Calculated properties

Within PBE0, triclinic CsSb(CO₃)F₂ (P1, No. 1) is found to have a calculated minimum direct energy gap of 6.28 eV and a calculated density of 3.70 g/cc.
Within HSE06 hybrid DFT, Ca2NCl (R-3m) is found to have a calculated minimum direct energy gap of 3.50 eV.
cubic Cs₂Ge₂O₃ (I2₁3, No. 199) was studied in r2SCAN meta-GGA, where its calculated minimum direct energy gap equals 1.93 eV.
Within HSE06 hybrid DFT, orthorhombic Ag₂PdO₂ (Immm, No. 71) is found to have a calculated minimum direct energy gap of 2.23 eV, a calculated density of 8.42 g/cc and an energy above the convex hull of competing phases of 44 meV/atom.
Within HSE06 hybrid DFT, monoclinic NaNbN₂ (P2/c, No. 13) is found to have a calculated minimum direct energy gap of 2.67 eV.
Bi4SiO4(CO3)4 (I-42d) was studied in HSE06 hybrid DFT, where its calculated minimum direct energy gap equals 5.50 eV, its calculated density equals 4.42 g/cc and its energy above the convex hull of competing phases equals 69 meV/atom.
hexagonal LiBa₂SbTe (P6̄m2, No. 187) was studied in HSE06 hybrid DFT, where its calculated minimum direct energy gap equals 1.77 eV.
Within HSE06 hybrid DFT, cubic PbF₂ (Fm3̄m, No. 225) is found to have a calculated minimum direct energy gap of 5.86 eV. Experimentally, PbF2 (Fm-3m) has a band gap of 5.0 eV (CaF2 type, approximate).
hexagonal BaTiS₃ (P6₃mc, No. 186) was studied in HSE06 hybrid DFT, where its calculated minimum direct energy gap equals 0.63 eV. In experiments on BaTiS3 (quasi-1D hexagonal, P63cm), the band gap is 0.28 eV (optical absorption).
orthorhombic GeTe (Imm2, No. 44) was studied in HSE06 hybrid DFT, where its calculated minimum direct energy gap equals 0.85 eV.
Within HSE06 hybrid DFT, monoclinic BiB₂O₄F (Cm, No. 8) is found to have a calculated minimum direct energy gap of 5.37 eV and a calculated density of 3.98 g/cc. Experimentally, BiB2O4F (P32) has a band gap of 4.43 eV (powder, 295 K, UV-Vis diffuse reflectance).
Within HSE06 hybrid DFT, tetragonal KGaBr₄ (I4₁/a, No. 88) is found to have a calculated minimum direct energy gap of 4.37 eV.
Within r²SCAN+rVV10, orthorhombic GeP₂S (Pmn2₁, No. 31) is found to have a calculated minimum direct energy gap of 0.62 eV.
triclinic Li₂Dy₃O(BO₃)₃ (P1, No. 1) was studied in HSE06 hybrid DFT (remark: 4f levels left out), where its calculated minimum direct energy gap equals 5.72 eV.
Within HSE06 hybrid DFT, RhTaO4 (I41md) is found to have a calculated minimum direct energy gap of 2.76 eV.
Within HSE06 hybrid DFT, trigonal PdBrF (P3m1, No. 156) is found to have a calculated minimum direct energy gap of 2.62 eV.